Benchmark for CuAlCr4S8 (F-43m)

Lattice constant a
- calculated, GGA-PBEsol: 9.817 Å
- calculated, GGA-PBE: 9.963 Å
- expt.: 9.941 Å (300 K, synchrotron powder XRD)
- expt.: 9.903 Å (cubic breathing pyrochlore (A-site ordered spinel), 25 K, powder XRD)